First-principles data

compound	symmetry	case	expt.	functional	remark	result
Heusler Co2FeIn	Fm-3m	-	volume = 11.67 Å³/atom (diffraction)	HSE06	-	volume 14.2 Å³ per atom
sulfurous anhydride	No. 19	at 8 gigapascals	-	r²SCAN+D3(BJ)-ATM	-	calculated smallest direct gap 2.595 eV
Ag3TaSe2Te2	Cmm2	-	-	MS2	doubtful: it includes the strain energy of another functional's geometry	formation energy -0.28 eV per atom
VBrCl	P3m1	-	-	mTASK	not the ground state; doubtful	hole mass (harmonic mean over directions) 3.719 m_e
Ag2HgGeS4	I-42m	-	-	MS2	-	volume 23.1 Å³ per atom
PbZnBeTe3	No. 9	-	-	PBEsol	-	transverse speed of sound in a polycrystal 1.375 km/s; elastic Debye temperature 149.6 K
GaZn2LiS4	No. 121	-	-	HSE06	-	electron effective mass 0.24 electron masses
Fe2Pt5Ni	No. 139	-	-	LDA	-	calculated band gap 0.00 eV
GaCd2PN4	No. 31	-	-	LDA	-	hole mass (harmonic mean over directions) 1.164 m_e
IrRhMo2	No. 47	-	-	PBEsol	-	bulk modulus 318 GPa
CdAlAsSe	R3m	-2% biaxial strain in the (0001) plane	-	MN12-L	-	calculated smallest direct gap 1.606 eV
Ca3SrBaTe5	No. 8	-	-	PET-OMAD-S+D3(BJ) (machine-learned potential)	-	volume 32.5 Å³ per atom
In2Ga2PAs3	R3m	at 1 GPa	-	PET-OMAD-S (machine-learned potential)	-	volume 24.4 Å³ per atom
SnSb2Te4	No. 166	-1.5% axial strain in the [1-100] direction	unstrained SnSb2Te4 (rhombohedral septuple-layer, R-3m): highest zone-centre phonon = 162.4 cm⁻¹ (single crystal, 300 K, Raman)	LDA	without LO-TO splitting	highest zone-center phonon 167 cm⁻¹
AlCuNi	No. 74	-	-	PBEsol	-	volume 12.3 Å³ per atom
CuVN	No. 129	at 12 gigapascals	-	HSE06	-	lowest optical phonon at the zone centre (negative if imaginary) 86.73 cm⁻¹
PbAuAs	No. 156	-	-	r2SCAN	doubtful	mean Fermi velocity 9.851 10⁵ m/s
SrAl2S4	I422	+1.6% biaxial strain in the (110) plane, other dimensions held	-	PET-OMat-S (machine-learned potential)	-	energy relative to the unstrained cell 3.694 meV/atom; mean in-plane stress, positive in tension 1.465 GPa
Cu3Ag2Ir	No. 10	-	-	SevenNet-l3i5 (machine-learned potential)	-	formation energy 0.21 eV per atom
TiCoIrAl	Pmmm	-	-	LAK	doubtful: it includes the strain energy of another functional's geometry	formation energy -0.81 eV per atom
Ca5SrO6	No. 12	biaxial ε∥ = -1%, (001) plane	-	rigid-ion Morse (force field)	-	energy relative to the unstrained cell 1.511 meV/atom; mean in-plane stress, positive in tension -1.730 GPa
ZnPt2Sc	No. 123	-	-	r2SCAN	-	density of states within about 0.2 eV of the Fermi level 0.259 states/eV per atom; mean Fermi velocity 7.896 10⁵ m/s; Drude plasma energy (mean over directions) 5.556 eV; Drude plasma energy (in the basal plane) 6.561 eV; Drude plasma energy (along c) 2.550 eV; resistivity times mean free path, ρλ (mean over directions) 14.14 10⁻¹⁶ Ω m²
Sn4CdO5	No. 119	lattice fixed to that of CdZn4O5	-	PBEsol	-	lowest optical phonon at the zone centre (negative if imaginary) -254.3 cm⁻¹
La2PTe	No. 166	lattice fixed to that of La2AsTe	-	r2SCAN	-	calculated band gap 0.00 eV